Calculations on intermetallic NiCu₃Al (space group I4mm, #107) (under 2.5 GPa pressure) with EAM (force field) (remark: doubtful: it relaxed to a cell whose proportions differ from the given one's by over 8%) yield an atomic volume of 12.6 Å3/atom.
Calculations on matlockite-type BaFBr (space group P4/nmm, #129) with optB88-vdW yield an atomic volume of 26.0 Å3/atom. In experiments on BaFBr (P4/nmm), the volume is 25.20 Å³/atom (diffraction).
Calculations on the niobium vanadium silicide NbV₂Si (space group Ama2, #40) (biaxially strained by +1% in the (100) plane) with r2SCAN yield an atomic volume of 14.3 Å3/atom.
With LDA, we obtain for AlSbSe (space group P2₁/m, #11) an atomic volume of 27.8 Å3/atom.
Calculations on krypton (space group Fm3̄m, #225) (under 4 GPa pressure) with r2SCAN+D3(BJ) yield an atomic volume of 32.1 Å3/atom.
With r2SCAN+rVV10, we obtain for Y₃PdNiCuSi₃ (space group P6̄, #174) (biaxially strained by -1.2% in the (0001) plane) an atomic volume of 17.3 Å3/atom.
Calculations on NiCu2Sn4 (space group C2/m) with r2SCAN yield an atomic volume of 18.9 Å3/atom.
With r2SCAN, we obtain for Nb₇Ni₆ mu phase (under 10 GPa pressure) an atomic volume of 13.7 Å3/atom.
Calculations on cubic strontium molybdenum trioxide with PBEsol yield an atomic volume of 12.3 Å3/atom.
With HSE06, we obtain for ordered Mg₀.₂₅Hg₀.₇₅S₀.₅Se₀.₅ (space group Fmm2, #42) an atomic volume of 26.9 Å3/atom.
Calculations on intermetallic ZrOsCoGa (space group F4̄3m, #216) with SCAN yield an atomic volume of 14.5 Å3/atom.
With PBEsol, we obtain for ordered Zn₀.₅Cd₀.₅S₀.₅Se₀.₂₅Te₀.₂₅ (space group Fmm2, #42) an atomic volume of 24.8 Å3/atom.